At the MACE-MPA-0 (machine-learned potential) level, tetragonal Nb2Ta2GeSi (P4mm) (remark: without LO-TO splitting) shows an ω_max(Γ) of 374 cm⁻¹.

According to rVV10, VMo2S5Se (P3m1) (remark: without LO-TO splitting) has an ω_max(Γ) of 437 cm⁻¹.

Experimentally, unstrained CuO (monoclinic (tenorite), C2/c) has a highest zone-centre phonon of 625 cm⁻¹ (powder, 300 K, Raman spectroscopy). According to DFT-r2SCAN, zinc-blende CuO (+1.2% strain applied along the [110] axis) (remark: without LO-TO splitting) has an ω_max(Γ) of 320 cm⁻¹.

According to DFT-HSE06, tetragonal Ir6SiGe (I-42m) (+0.75% strain applied along the [001] axis) (remark: without LO-TO splitting) has an ω_max(Γ) of 410 cm⁻¹.